First-principles data

- zinc-blende indium phosphide (space group F-43m): DFT-PBEsol lattice constant a 5.878 Å, density 4.768 g/cm³, mean distance to the nearest neighbour 2.545 Å, shortest distance from P to its first shell of neighbours 2.545 Å, longest distance from P to its first shell of neighbours 2.545 Å; vs lab value: a = 5.86 Å (zinc blende, powder XRD), density = 4810 kg/m³ (zincblende, 298 K)
- Hf5ZrN6 (space group P-6m2), -1.2% biaxial strain in the (11-20) plane: DFT-PBE lattice constant a 3.133 Å, lattice constant c 16.16 Å, density 12.79 g/cm³, mean distance to the nearest neighbour 2.243 Å, shortest distance from Zr to its first shell of neighbours 2.267 Å, longest distance from Zr to its first shell of neighbours 2.287 Å
- monoclinic ReMoN2O2 (space group Pc), under an applied pressure of 6 GPa: DFT-PBE lattice constant a 4.970 Å, lattice constant b 4.752 Å, lattice constant c 5.209 Å, density 9.527 g/cm³, mean distance to the nearest neighbour 2.008 Å, shortest distance from Mo to its first shell of neighbours 2.012 Å
- trigonal Mn2BiBr (space group P3m1): DFT-PBE lattice constant a 4.191 Å, lattice constant c 6.577 Å, density 6.617 g/cm³, mean distance to the nearest neighbour 2.874 Å
- GeSi5N8 (space group Pm), -1.5% biaxial strain in the (001) plane: DFT-PBE lattice constant a 7.600 Å, lattice constant b 2.911 Å, lattice constant c 7.778 Å, density 3.594 g/cm³, mean distance to the nearest neighbour 1.740 Å, shortest distance from Si to its first shell of neighbours 1.724 Å
- cubic iron(II,III) oxide (space group Fd-3m): DFT-PBEsol lattice constant a 8.046 Å, density 5.904 g/cm³, mean distance to the nearest neighbour 1.909 Å; vs lab value: a = 8.394 Å (inverse spinel), density = 5.18 g/cm³ (magnetite, inverse spinel)
- rhombohedral Zn2HfSnO6 (space group R3), (11-20) in-plane biaxial strain of -0.8%: DFT-PBEsol lattice constant a 5.250 Å, lattice constant c 14.07 Å, density 7.715 g/cm³, mean distance to the nearest neighbour 1.995 Å, shortest distance from Zn to its first shell of neighbours 1.974 Å, longest distance from Zn to its first shell of neighbours 1.998 Å
- HfMoN2 (space group P-6m2), -1% biaxial strain in the (0001) plane: DFT-PBEsol lattice constant a 2.946 Å, lattice constant c 5.565 Å, density 12.01 g/cm³, mean distance to the nearest neighbour 2.171 Å, shortest distance from Mo to its first shell of neighbours 2.144 Å, longest distance from Mo to its first shell of neighbours 2.144 Å
- rutile-type silica, under an applied pressure of 2 GPa: DFT-PBEsol lattice constant a 4.183 Å, lattice constant c 2.680 Å, density 4.256 g/cm³, mean distance to the nearest neighbour 1.766 Å, shortest distance from O to its first shell of neighbours 1.766 Å, longest distance from O to its first shell of neighbours 1.808 Å; vs lab value: SiO2 (stishovite, P42/mnm) at ambient pressure: a = 4.179, c = 2.665 Å (298 K, X-ray diffraction), density = 4.287 g/cm³
- trigonal Ta2S3Se (space group P3m1): PBE+D3(BJ) lattice constant a 3.331 Å, lattice constant c 11.92 Å, density 7.784 g/cm³, mean distance to the nearest neighbour 2.487 Å
- monoclinic Sr5Co2MnO10 (space group Cm): PBE+U lattice constant a 7.541 Å, lattice constant b 7.529 Å, lattice constant c 9.829 Å, β of the conventional cell 112.5 °
- V7BiO12 (space group Cm): PBE+U lattice constant a 10.72 Å, lattice constant b 7.713 Å, lattice constant c 7.558 Å, β of the conventional cell 134.3 °
- rhombohedral MgRuP2 (space group R3m): DFT-PBE lattice constant a 3.823 Å, lattice constant c 19.73 Å, density 3.736 g/cm³, mean distance to the nearest neighbour 2.318 Å
- orthorhombic Hf2Ti2CN3 (space group Pmm2), (010) in-plane biaxial strain of +3%: DFT-PBE lattice constant a 3.230 Å, lattice constant b 4.393 Å, lattice constant c 6.440 Å, density 9.209 g/cm³, mean distance to the nearest neighbour 2.194 Å, shortest distance from C to its first shell of neighbours 2.198 Å
- CdZnC4N4S4 (space group I-4), -1.2% biaxial strain in the (001) plane: DFT-PBEsol lattice constant a 10.90 Å, lattice constant c 4.786 Å, density 2.397 g/cm³, mean distance to the nearest neighbour 1.459 Å, shortest distance from C to its first shell of neighbours 1.175 Å, longest distance from C to its first shell of neighbours 1.175 Å; vs lab value: unstrained CdZnC4N4S4 (I-4): a = 11.135, c = 4.376 Å (X-ray diffraction)
- NaLiMn2O4 (space group P2), -2% uniaxial strain along [001]: DFT-PBEsol lattice constant a 2.822 Å, lattice constant b 5.933 Å, lattice constant c 4.701 Å, density 4.301 g/cm³, mean distance to the nearest neighbour 1.970 Å, shortest distance from O to its first shell of neighbours 1.873 Å